- CsSbTeO6 (space group Imma): HSE06 calculated direct gap E_g^dir 3.00 eV, calculated fundamental gap including spin–orbit effects 2.63 eV, calculated E_g^dir (with SOC) 3.00 eV
- KBaVO4 (space group Pnma): HSE06 calculated direct gap E_g^dir 5.65 eV, calculated fundamental gap including spin–orbit effects 5.64 eV
- RbCaZrF7 (space group Cmcm): r2SCAN calculated direct gap E_g^dir 6.87 eV
- Bi2O2(C4O4) (space group C2/m): HSE06 calculated direct gap E_g^dir 3.76 eV, calculated fundamental gap including spin–orbit effects 3.35 eV, calculated E_g^dir (with SOC) 3.65 eV
- tetragonal LiErO2: HSE06 (remark: 4f levels left out) calculated direct gap E_g^dir 5.99 eV
- bixbyite Nd2O3: HSE06 (remark: 4f levels left out) calculated direct gap E_g^dir 5.17 eV; vs experimental value: Nd2O3 (Ia-3): optical gap = 4.8 eV (give or take 0.1, at an unstated temperature, by spectroscopic ellipsometry, on an epitaxial film)
- K2TcO4 (space group C2/m): HSE06 calculated direct gap E_g^dir 1.98 eV
- ordered Mg0.5Cd0.5S (space group Cm): HSE06 calculated direct gap E_g^dir 3.12 eV, calculated fundamental gap including spin–orbit effects 3.12 eV
- WO3 (space group P21/c): HSE06 calculated direct gap E_g^dir 3.11 eV, calculated fundamental gap including spin–orbit effects 3.09 eV, calculated E_g^dir (with SOC) 3.09 eV; vs experimental value: WO3 (monoclinic, P21/c): band gap = 2.8 eV
- BaOsO5 (space group Imm2): HSE06 calculated direct gap E_g^dir 2.68 eV, calculated fundamental gap including spin–orbit effects 2.65 eV, calculated E_g^dir (with SOC) 2.65 eV
- C7H5N4Tl (space group C2/c): r²SCAN+rVV10 calculated direct gap E_g^dir 3.61 eV, calculated fundamental gap including spin–orbit effects 3.32 eV
- RbOsCl6 (space group R-3m): HSE06 calculated direct gap E_g^dir 2.24 eV
- K2Y4Cu4Se9 (space group C2/m): HSE06 calculated direct gap E_g^dir 1.80 eV, calculated fundamental gap including spin–orbit effects 1.55 eV
- K3YBi2Se6 (space group C2/m): HSE06 calculated direct gap E_g^dir 2.56 eV, calculated fundamental gap including spin–orbit effects 1.88 eV, calculated E_g^dir (with SOC) 1.97 eV
- Ba3SrO4 (space group Pm-3m): GW (G0W0 from r²SCAN) calculated direct gap E_g^dir 4.05 eV, QP renormalization factor Z_VBM 0.76, CBM quasiparticle weight Z 0.84, calculated fundamental gap including spin–orbit effects 3.95 eV, calculated E_g^dir (with SOC) 3.95 eV
- vacancy-ordered double perovskite Rb2HfCl6: HSE06 calculated direct gap E_g^dir 5.41 eV, calculated fundamental gap including spin–orbit effects 5.31 eV, calculated E_g^dir (with SOC) 5.31 eV